{"compound": "cubic Pt3Au", "space_group": "Pm-3m, #221", "method": "DFT (PBEsol)", "density of states within about 0.4 eV of the Fermi energy [states/eV per atom]": 1.052, "enthalpy of mixing ΔH_mix with respect to pure Fm-3m platinum and Fm-3m gold [meV per atom]": 60.94}
{"compound": "Pt2Si", "space_group": "I4/mmm", "system": "(100) surface, 9.8 Å film", "method": "DFT (PBEsol)", "average nearest-neighbor distance [Å]": 2.436, "height difference between the highest and lowest nuclei in the film [Å]": 7.995, "shortest interatomic distance [Å]": 2.404}
{"compound": "SnPtS4", "space_group": "P2/m", "system": "sheet, 1 layer", "method": "PBE+D3(BJ)", "average nearest-neighbor distance [Å]": 2.430, "z_max − z_min of the atomic positions [Å]": 2.828, "cell parameter a [Å]": 3.603, "b lattice parameter [Å]": 6.223}
{"compound": "AuSn", "system": "(10-10) film, about 8 Å thick, with Cu for the outermost Sn", "method": "DFT (PBEsol)", "WF [eV]": 4.96}
{"compound": "C1b MnPtSb", "system": "neutral V_Mn center, 24 atoms/cell", "method": "DFT (PBEsol)", "density of states within about 0.4 eV of the Fermi energy [states/eV per atom]": 0.398, "spin polarisation near the Fermi level [%]": 36.37, "net magnetic moment of the simulation cell (spin only) [Bohr magnetons]": 26.09, "maximum local spin moment [Bohr magnetons]": 3.705}
{"compound": "trigonal Hf2TiNb3N6", "space_group": "P3m1, #156", "system": "O_N center (site 3 of 6), 4.17% O doping", "method": "DFT (PBE)", "cell parameter a [Å]": 3.029, "cell parameter along the c axis [Å]": 16.48, "average distance from the impurity site to the 6 nearest atoms [Å]": 2.273, "ΔV/V (per-atom volumes) [%]": 0.206}
{"compound": "Ge3N4", "space_group": "P31c", "system": "Si substituting for Ge (site 2 of 2), 1 in 12", "method": "PET-OMat-S (machine-learned potential)", "energy of substitution [eV]": -2.34}
{"compound": "triclinic WMoS2Se2", "space_group": "P1, #1", "system": "neutral V_S center (site 3 of 4), 24 atoms/cell", "experimental value": "WMoS2Se2 (alloy, P63/mmc): optical gap = 1.74 eV (nanostructure, UV-Vis absorbance)", "method": "PBE+D3(BJ)", "remark": "doubtful: it relaxed to a cell whose proportions differ from the given one's by over 8%", "calculated maximum gap around the Fermi energy [eV]": 0.539, "calculated E_gap (HOMO-LUMO) [eV]": 0.539}
{"compound": "Ga2PSb", "space_group": "R3m", "system": "(11-20) surface, 4.0 Å film", "method": "PET-OMAD-S (machine-learned potential)", "γ_surf [J m-2]": 0.48}
{"compound": "hexagonal NbWMo2Se8", "space_group": "P-6m2, #187", "system": "neutral W_Se center (site 4 of 4), 36-atom simulation cell, with respect to the elemental phases", "method": "r2SCAN+rVV10", "formation energy [eV]": 5.79}
{"compound": "monoclinic MgZnSi2N4", "space_group": "Pc, #7", "method": "DFT (PBEsol)", "average distance d_avg from Zn to the 4 nearest atoms [Å]": 2.049, "average distance d_avg from Mg to the 4 nearest atoms [Å]": 2.079}
{"compound": "SrAlGe", "system": "(11-20) film, about 11 Å thick (on the ordered crystal's own axes), with Ga for the outermost Al", "method": "DFT (PBEsol)", "average nearest-neighbor distance [Å]": 2.767, "z_max − z_min of the atomic positions [Å]": 8.962, "substituent–host nearest-neighbor distance in the film [Å]": 2.503}
{"compound": "trigonal In5GaAs5Sb", "space_group": "P3m1, #156", "system": "neutral V_Ga center, 48 atoms/cell", "method": "DFT (PBEsol)", "mean radial shift ⟨Δr⟩ of the defect's first neighbours (negative if inward) [Å]": -0.147, "largest host-atom relaxation distance [Å]": 0.686}
{"compound": "WMo2ReS8", "system": "Nb_Mo center (site 2 of 2) in a sheet, 16.7% Nb doping", "method": "DFT (PBE)", "z_max − z_min of the atomic positions [Å]": 3.225, "average distance from the impurity site to the 6 nearest atoms [Å]": 2.455, "per-atom area change ΔA/A0 [%]": -1.480}
{"compound": "tetragonal LaVO4", "space_group": "I41/amd", "method": "r2SCAN meta-GGA", "formation energy from the elements [eV/atom]": -3.33}
{"compound": "(010)-oriented orthorhombic VCoSi surface", "space_group": "Pnma, #62", "system": "film 3.5 angstroms in thickness", "method": "DFT (PBE)", "calculated band gap Eg [eV]": 0.00}
{"compound": "trigonal In5AlN6", "space_group": "P3m1, #156", "system": "neutral V_In center (site 1 of 5), 36 atoms/cell", "method": "DFT (PBE)", "net magnetic moment of the simulation cell (spin only) [Bohr magnetons]": 2.993, "maximum local spin moment [Bohr magnetons]": 0.652}
{"compound": "AlB2-type NbB2", "method": "SCAN", "density of states within about 0.4 eV of the Fermi energy [states/eV per atom]": 0.304}
{"compound": "tetragonal Zr2GeSiO8", "space_group": "I-4, #82", "system": "neutral Si_Zr center (site 1 of 2), 24-atom simulation cell, with respect to the elemental phases", "method": "DFT (PBE)", "formation energy [eV]": 6.45}
{"compound": "monoclinic ScSb3Se2Te4", "space_group": "Cm, #8", "system": "neutral Te_Sb center (site 2 of 3), 30 atoms/cell", "method": "HSE06 hybrid DFT", "calculated maximum gap around the Fermi energy [eV]": 0.386, "calculated E_gap (HOMO-LUMO) [eV]": 0.000, "net magnetic moment of the simulation cell (spin only) [Bohr magnetons]": 1, "maximum local spin moment [Bohr magnetons]": 0.163}
{"compound": "NbWS4", "space_group": "P-6m2", "system": "Ta substituting for Nb, 1 in 4", "method": "DFT-LDA", "density of states within about 0.4 eV of the Fermi energy [states/eV per atom]": 0.353}
{"compound": "In2GaTe3", "space_group": "Immm", "system": "(100) surface, 4.3 Å film", "method": "r2SCAN meta-GGA", "remark": "doubtful: it includes the strain energy of another functional's geometry", "γ_surf [J m-2]": 0.29}
{"compound": "NiWO4", "space_group": "P2/c", "system": "(001) surface, 7.4 Å film", "method": "LAK", "valence band maximum below the vacuum level [eV]": 7.94}
{"compound": "SnGeSSe", "space_group": "Pm", "system": "sheet, 4 layers", "method": "optB86b-vdW", "remark": "doubtful", "valence band maximum below the vacuum level [eV]": 5.10}